[DFT (PBE)] Ga2SbBi (I-42d, No. 122): volume = 31.6 Å³ per atom
[PET-MAD-S 1.6 (machine-learned potential)] Cd2ZnS2Te (P1): volume = 26.2 Å³ per atom
[MACE-MPA-0 (machine-learned potential)] diamond-cubic germanium (Fd-3m, No. 227): volume = 23.4 Å³ per atom; vs experiment: volume = 22.64 Å³/atom (298 K, diffraction)
[PET-OMat-S (machine-learned potential)] PbCdSe2 (Pmn2_1, No. 31): volume = 28.2 Å³ per atom
[DFT (PBEsol)] HfTi2Nb2C2N3 (Imm2, No. 44): volume = 10.5 Å³ per atom
[PET-MAD-S 1.6 (machine-learned potential)] Pb2BiSbS6 (C2/m, No. 12): volume = 26.0 Å³ per atom
[SevenNet-l3i5 (machine-learned potential)] NbVO5 (Cm): volume = 13.8 Å³ per atom
[DFT-LDA] PbTl2GeTe2 (R3m): volume = 33.7 Å³ per atom